Formula  Space group  System  measured  Method  Remark  Result
Mg₃Cd₃SSe₅  P3m1  -  -  PBE  -  theoretical band gap 1.13 eV
TaVO5  Pmm2  -  -  HSE06  -  theoretical band gap 2.23 eV
ordered Na₀.₅Li₀.₅GaSe₂  C222₁  -  -  PET-OMat-S (machine-learned potential)  -  bulk modulus 27 GPa
Sn₃MgO₄  P4mm  -  -  LDA  -  mean electron effective mass 0.44 m_e
ZrSiO₄  F-43m  -  ZrSiO4 (phase not stated): density 4.6 g/cm³ (293 K)  r2SCAN  -  density 2.172 g/cm³; mean distance to the nearest neighbour 1.676 Å; lattice constant a 8.246 Å; mean distance from the Zr site to its 4 nearest neighbours 1.949 Å
W2GeSi3  I41md  -  -  LDA  doubtful  density of states within about 0.4 eV of the Fermi level 0.156 states/eV per atom
ordered MnGa₀.₇₅Al₀.₂₅  Pmmm  on the lattice of Ti4Ga3Al  -  WC  -  density of states within about 0.2 eV of the Fermi level 0.570 states/eV per atom; spin polarisation near the Fermi level -37.84 %; largest spin moment on one atom 2.803 μB
rutile-type NiF₂  -  -  band gap 9.0 eV, ordered moment 2 μB (rutile, for Ni)  r²SCAN0  -  theoretical smallest direct gap 7.904 eV; largest spin moment on one atom 1.817 μB
HgPNI₂  Amm2  at 3 GPa  -  optB88-vdW  -  hole mass (harmonic mean over directions) 0.798 m_e
CaH₂GeO₄  I-42d  at 9 GPa  -  CHGNet 0.3.0 (machine-learned potential)  -  volume 9.6 Å³/atom
Ga₃PAsSb  Cm  -  -  HSE06  -  theoretical band gap 1.29 eV
ordered Sc₀.₅Al₀.₅N  P4/mmm  -1% uniaxial strain along [100]  -  PBEsol  without LO-TO splitting  highest zone-center phonon frequency 630 cm-1
ordered Ge₀.₇₅Sn₀.₂₅  P-3m1  +1.6% biaxial strain in the (0001) plane  -  PBEsol  -  energy relative to the unstrained cell 5.004 meV/atom; mean in-plane stress, positive in tension 2.011 GPa
Ti2SiGeN4O2  P1  -  -  MACE-MPA-0 (machine-learned potential)  -  volume 15.2 Å³/atom
HfSSe  P2/m  +2.25% biaxial strain in the (100) plane, other dimensions held  -  PBE+D3(BJ)  -  energy relative to the unstrained cell 9.695 meV/atom; mean in-plane stress, positive in tension 3.240 GPa
Hg2BiCl  R3m  -  -  MACE-MPA-0 (machine-learned potential)  without LO-TO splitting  highest zone-center phonon frequency 131 cm-1
Cd₂Mg₅O₇  C2/m  -  -  PBEsol  -  hole mass (harmonic mean over directions) 1.477 m_e
Sc2CdS4  I-42d  -  -  PET-OMAD-S (machine-learned potential)  -  volume 20.3 Å³/atom
Cr₁₉Lu₅C₆  Cmmm  -  -  PBE  -  volume 12.5 Å³/atom
ordered InP₀.₅Sb₀.₅  R3m  -  -  PET-OMat-S (machine-learned potential)  -  volume 31.4 Å³/atom
TaFeSr₂O₆  P4/mmm  +0.5% uniaxial strain along [100]  unstrained TaFeSr2O6 (P21/c): volume 12.57 Å³/atom (diffraction)  MACE-MPA-0 (machine-learned potential)  -  volume 13.2 Å³/atom
ordered Si₀.₅Sn₀.₅  Imm2  +2.4% biaxial strain in the (001) plane  -  LDA  -  energy relative to the unstrained cell 10.09 meV/atom; mean in-plane stress, positive in tension 2.507 GPa
AlRuLa₂O₆  P4/mmm  -  -  PBE  -  density of states within about 0.2 eV of the Fermi level 0.283 states/eV per atom; spin polarisation near the Fermi level -26.35 %
Ta₄GeAlC₂  P-6m2  -  -  SevenNet-l3i5 (machine-learned potential)  -  lowest optical phonon at the zone centre (negative if imaginary) 49.73 cm⁻¹
PtPdTe₂  Pmmm  +1.5% uniaxial strain along [001]  -  PBEsol  doubtful  lattice constant c 6.873 Å
ordered Hf₀.₂₅Zr₀.₇₅S₂  Pmmm  -  -  PBEsol  doubtful: it includes the strain energy of another functional's geometry  formation energy -1.34 eV/atom
FeAgC₂O₆  R-3  -2% uniaxial strain along [0001]  -  r2SCAN  not the ground state  largest spin moment on one atom 3.971 μB
SnCuMg  F-43m  -  -  r2SCAN  -  elastic constant C44 42.09 GPa; Poisson's ratio (Hill average) 0.264; longitudinal speed of sound in a polycrystal 4.681 km/s; transverse speed of sound in a polycrystal 2.650 km/s; elastic Debye temperature 324.8 K
SbB₅P₆  Cm  -  -  PBE+SOC  -  density of states within about 0.4 eV of the Fermi level 0.155 states/eV per atom
SrCaNCl  R3m  +1.2% biaxial strain in the (0001) plane  -  HSE06@PBE  -  theoretical smallest direct gap 3.389 eV
Cu3Au-type SnPd₃  -  -  -  PBE  -  longitudinal speed of sound in a polycrystal 4.495 km/s; transverse speed of sound in a polycrystal 2.229 km/s; elastic Debye temperature 292.6 K
ordered Sn₀.₅Si₀.₅HfO₄  Pm  -  -  HSE06@PBE  -  theoretical band gap 4.69 eV